PBE0 run on CsRbSnF6 [No. 156], constrained to the CsRbTiF6 lattice finished: theoretical minimum direct band gap = 8.585 eV
HSE run on Pb3Hg3Zn2Se8 [No. 35] finished: theoretical minimum direct band gap = 1.409 eV
vdW-DF-C09 run on Zr3TiO8 [No. 121] finished: theoretical minimum direct band gap = 3.499 eV
PBEsol0 run on ZnGeN2 (zinc germanium nitride) [No. 160], biaxial ε_∥ = -1.6%, (0001) plane finished: theoretical minimum direct band gap = 1.327 eV [observed: unstrained ZnGeN2 (Pna21): band gap 3.2 eV]
PBE+D3(BJ) run on ZrPtS4 [No. 13], under an applied pressure of 2 GPa finished: theoretical minimum direct band gap = 0.659 eV
HSEsol run on Zn3SeTe2 [No. 36], biaxial ε_∥ = +4.5%, (001) plane finished: theoretical minimum direct band gap = 1.511 eV
HSE run on CsCl-type thallous iodide finished: theoretical minimum direct band gap = 2.403 eV [observed: TlI (Cmcm): band gap 2.87 eV (single crystal, 2 K, polarised reflectance)]
HSE run on Ba2HfPbO6 [No. 123] finished: theoretical minimum direct band gap = 3.142 eV